DFT results

Ti$_{8}$MnWCo$_{2}$ [C2/m], +3% shear strain between [100] and [010] by r²SCAN -> calculated bandgap energy 0.00 eV
Ca$_{2}$In [Pnma] by r²SCAN -> calculated bandgap energy 0.00 eV
C$_{16}$H$_{8}$N$_{2}$ [P-1], at 3 GPa by HSE06+D3 -> calculated bandgap energy 1.86 eV
ordered ScSbSe$_{1.5}$Te$_{1.5}$ [Pm], at 2 GPa by HSEsol -> calculated bandgap energy 0.56 eV
YPd$_{5}$Al$_{2}$ [I4/mmm] by HSE06 -> calculated bandgap energy 0.00 eV
AgNCO [Cm] by LDA+U -> calculated bandgap energy 2.29 eV
HgTe [P6$_{3}$/mmc], at 2 GPa by PBEsol -> calculated bandgap energy 0.00 eV; vs expt.: HgTe (F-43m) at ambient pressure: band gap = 0.0 eV (300 K)
Li$_{2}$MgSiS$_{4}$ [I-4], +2% biaxial strain in the (001) plane by GLLB-SC -> calculated bandgap energy 6.01 eV
monoclinic AgCNS, +4.5% shear strain between [100] and [010] by HSE06 -> calculated bandgap energy 3.53 eV; vs expt.: AgCNS (C2/c): band gap = 3.4 eV (powder, nanostructure, diffuse reflectance)
TeO$_{2}$ [Ima2], +3% shear strain between [001] and [100] by r²SCAN -> calculated bandgap energy 3.17 eV; vs expt.: unstrained TeO2 (amorphous): optical gap = 3.44 eV
Au$_{3}$Al [I4/mmm] by HSE06 -> calculated bandgap energy 0.00 eV
BaCaHf2O6 [Fm-3m] by DD-PBE0 -> calculated bandgap energy 5.81 eV
LiRhSi$_{2}$ [P2$_{1}$/m] by HSEsol -> calculated bandgap energy 0.00 eV
Hf$_{5}$FeAg$_{4}$ [P4/mmm] by HSE06 (remark: doubtful: the cell isn't fully relaxed) -> calculated bandgap energy 0.00 eV
SiO$_{2}$ [P6$_{3}$22], -1% uniaxial strain along [1-100] by HSE06 -> calculated bandgap energy 7.34 eV; vs expt.: unstrained SiO2 (amorphous, fused silica): band gap = 9.0 eV (298 K)
C$_{4}$H$_{7}$I$_{2}$NS$_{2}$ [Cc] by MS-PBEl -> calculated bandgap energy 2.63 eV
CaPdF$_{5}$ [Immm] by LDA -> calculated bandgap energy 0.00 eV
BeHg4Se5 [I-4], -1.6% biaxial strain in the (100) plane by B1WC -> calculated bandgap energy 0.49 eV
C$_{10}$H$_{6}$N$_{2}$Se$_{2}$ [P-1] by r2SCANh -> calculated bandgap energy 0.82 eV
NbPt2 [Immm] by PBEsol -> calculated bandgap energy 0.00 eV
HfAl$_{2}$F$_{8}$ [C2/m], on the lattice of HfGa2F8 by evGW0@r2SCAN -> calculated bandgap energy 6.62 eV
Hf$_{3}$Pd$_{4}$Si$_{4}$ [Immm] by PBEsol -> calculated bandgap energy 0.00 eV
C$_{2}$H$_{6}$N$_{10}$S$_{2}$ [P-1], +0.5% biaxial strain in the (001) plane by PBE0-1/3 -> calculated bandgap energy 4.79 eV
Ga$_{2}$Al$_{2}$NP$_{3}$ [P3m1] by HSE06 -> calculated bandgap energy 0.92 eV
C$_{2}$CuN$_{2}$Se$_{2}$ [C2/m] by HSE06+D3(BJ) (remark: doubtful) -> calculated bandgap energy 0.24 eV
RhPtCu$_{2}$Al$_{2}$ [Fmm2] by HSE06 -> calculated bandgap energy 0.00 eV
ordered TiSi$_{0.5}$Ge$_{0.5}$ [Pmmm], +1.5% shear strain between [001] and [100] by PBEsol -> calculated bandgap energy 0.00 eV
Be$_{4}$RuGe [F-43m] by HSEsol -> calculated bandgap energy 0.00 eV
Pu$_{2}$O$_{2}$Se [P-3m1] by HSE06 (remark: doubtful) -> calculated bandgap energy 0.00 eV
ordered HgSe$_{0.4}$Te$_{0.6}$ [Immm] by HSE06 -> calculated bandgap energy 0.00 eV
KBi2NbS6 [C2/m] by LC-ωPBE -> calculated bandgap energy 6.13 eV
Hf$_{2}$N$_{2}$Se [P6$_{3}$/mmc] by r²SCAN -> calculated bandgap energy 0.94 eV